Task: estimate the r²SCAN+rVV10 result for O<sub>8</sub>Rh<sub>2</sub>TaV (No. 44).
Answer: bulk elastic modulus 254 GPa

Task: estimate the r²SCAN result for BiCa<sub>2</sub>Cl (No. 141).
Answer: volume 30.7 Å3/atom

Q: What does r²SCAN give for L12 Ir<sub>3</sub>Zr?
A: The volume is 15.5 Å3/atom.
In the lab, it shows a volume of 15.29 Å³/atom (diffraction).

Task: estimate the HSE06 result for AsBO<sub>3</sub>Sr<sub>3</sub> (No. 194).
Answer: HSE06 Fermi surface complexity factor for electrons 1, m<sub>e</sub>* (HSE06, lightest direction) 0.25 mₑ, m<sub>e</sub>* (HSE06, heaviest direction) 0.38 mₑ, smallest HSE06-calculated vertical energy difference between the electron band and the next band near the CB edge 0.58 eV, assured HSE06 conduction-band complexity factor 1 and assured m*<sub>DOS</sub>,e (HSE06) 0.28 mₑ

Task: estimate the r²SCAN+rVV10 result for Li2Ca(CO3)2·2H2O (P21/c).
Answer: modulus of rigidity (G) 25 GPa and Young modulus 65 GPa

Task: estimate the r²SCAN+rVV10 result for Cs3SbSe3 (P213).
Answer: magnetic moment per atom 0.00 Bohr magnetons per atom

Task: estimate the the study of doping limits (r²SCAN+rVV10, against HSE06's band edges) result for GeLi<sub>10</sub>Se<sub>12</sub>Si<sub>4</sub>Te<sub>4</sub>Zn (No. 5).
Answer: p-type pinning level E<sub>pin</sub> − E<sub>VBM</sub> 1.02 eV, n-type Fermi-level limit below E<sub>C</sub> 0.95 eV and lower of the n-type and p-type doping limits 0.95 eV

Q: What does G0W0 from r²SCAN give for BaN<sub>6</sub>Si<sub>3</sub>Sr<sub>2</sub> (No. 14)?
A: The computed QP gap at the G0W0 level is 4.63 eV.

Q: What does DD-r²SCANH with spin-orbit coupling give for Cu<sub>12</sub>K<sub>3</sub>RbSe<sub>8</sub> (No. 166)?
A: The DD-r2SCANH minimum direct gap minus fundamental gap is 0.00 eV.

Q: What does r²SCAN+rVV10 give for BeCd<sub>2</sub>Te<sub>3</sub> (No. 9)?
A: The magnetic moment per atom is 0.00 Bohr magnetons per atom.

Task: estimate the r²SCAN+U result for Cu<sub>15</sub>HgLaO<sub>64</sub>Sr<sub>39</sub> (No. 8).
Answer: volume 14.2 Å3/atom

Q: What does r²SCAN+rVV10 give for a (100)-oriented surface of ordered Mg<sub>0.75</sub>Cd<sub>0.25</sub>Te (No. 215)?
A: The surface energy per unit area is 0.60 J m⁻².